First-principles data

DFT (PBEsol) predicts that FePt2Ni [P4/mmm] (-0.5% biaxial strain in the (001) plane) has a minimum optical phonon frequency ω_min at the Γ point (imaginary modes negative) of 101.8 1/cm.
mBEEF gives Sn₄BN₃ [Pm-3m, No. 221] a cell volume per atom of 13.8 Å3/atom.
SCAN+rVV10 predicts that TlAuI₂ [C2/m, No. 12] has a directionally averaged hole effective mass (harmonic mean) of 0.481 m₀.
DFT (PBEsol) predicts that Ag₄CaBi₂ [R-3m, No. 166] has a cell volume per atom of 22.3 Å3/atom.
r2SCAN meta-GGA predicts that α-zinc pyrovanadate has a cell volume per atom of 13.2 Å3/atom. When Zn2V2O7 (C2/m) is measured, the volume is 12.71 Å³/atom (diffraction).
r2SCAN meta-GGA gives Hg₃SeTe₂ [P-4m2, No. 115] (remark: without LO-TO splitting) an ω_max(Γ) of 151 1/cm.
DFT (PBEsol) predicts that Fe₄HfSi₃ [P4/mmm, No. 123] (remark: doubtful: the average over energy may be far from the value at the Fermi level itself, and can even change the other way) has a N(E) within ~0.2 eV of E_F of 0.354 states/eV per atom.
r2SCAN meta-GGA predicts that In₃GaAl₃Sb₇ [R3m, No. 160] has a formation energy of -0.23 eV per atom.
PET-OMat-S (machine-learned potential) gives Ti₃AuRh₂ [P4/mmm, No. 123] a bulk modulus of 159 GPa.
r2SCAN-L predicts that CaAu2In [Fm-3m] has a N(E) within ~0.2 eV of E_F of 0.384 states/eV per atom and an average electron speed at the Fermi level of 9.353 10⁵ m/s.
r2SCAN meta-GGA predicts that Lu₃Sc₃TaO₁₂ [R3, No. 146] (remark: doubtful: the average over energy may be far from the value at the Fermi level itself, and can even change the other way) has a N(E) within ~0.4 eV of E_F of 0.535 states/eV per atom.
HSE06 hybrid DFT gives MoNi2 [Cmcm] a N(E) within ~0.2 eV of E_F of 0.354 states/eV per atom.
HSE06 hybrid DFT predicts that Ca₂Au₃Ga [Pmm2, No. 25] has a minimum optical phonon frequency ω_min at the Γ point (imaginary modes negative) of 42.73 1/cm.
r2SCAN+SOC gives NbP (niobium monophosphide) [Cmcm, No. 63] a formation energy of -0.82 eV per atom.
DFT (PBEsol) predicts that NaAgIn₂S₄ [I-4, No. 82] has a cell volume per atom of 25.1 Å3/atom.
r2SCAN-L predicts that MgCdSnS₃ [P3m1, No. 156] ((11-20) plane strained biaxially by +1%) has a strain energy per atom of 1.260 meV atom⁻¹ and a mean in-plane stress σ_∥ (positive = tensile) of 1.180 GPa.
HSE06 hybrid DFT predicts that VGe₂ (vanadium digermanide) [I4/mmm, No. 139] has a minimum optical phonon frequency ω_min at the Γ point (imaginary modes negative) of 169.5 1/cm.
PET-MAD-S 1.6 (machine-learned potential) gives ordered CaSn₀.₅Ge₀.₅P₂ [I-4, No. 82] (remark: without LO-TO splitting) an ω_max(Γ) of 381 1/cm.
rev-vdW-DF2 gives BN [Fmm2] (at 1.5 GPa) a cell volume per atom of 8.6 Å3/atom. Experimentally, BN (F-43m) at ambient pressure has a volume of 5.91 Å³/atom (diffraction).
DFT (PBEsol) predicts that Fe₃Al (triiron aluminide) [Fm-3m, No. 225] has a N(E) within ~0.2 eV of E_F of 0.894 states/eV per atom, an average electron speed at the Fermi level of 2.378 10⁵ m/s, a spin polarization near the Fermi level of -32.17 % and a largest on-site spin moment of 2.351 μ_B. When it is measured, the ordered moment is 1.46 μB (D03, for Fe, Fe1 site).
DFT (PBEsol) predicts that ordered Sc₀.₅In₀.₂₅Al₀.₂₅N [Cmmm, No. 65] has a bulk modulus of 209 GPa.
PET-MAD-S 1.6 (machine-learned potential) predicts that ordered Sr₀.₇₅Ca₀.₂₅Br₂ [I4/mmm, No. 139] (+1.5% [001] uniaxial strain) has a cell volume per atom of 33.2 Å3/atom.
rev-vdW-DF2 predicts that Ni2CuTi [I4/mmm] has a cell volume per atom of 11.9 Å3/atom.
r2SCAN meta-GGA gives ordered CdS₀.₂Se₀.₄Te₀.₄ [R3m, No. 160] (remark: doubtful) a κ_L,c(300 K) of 3.652 W/(m K).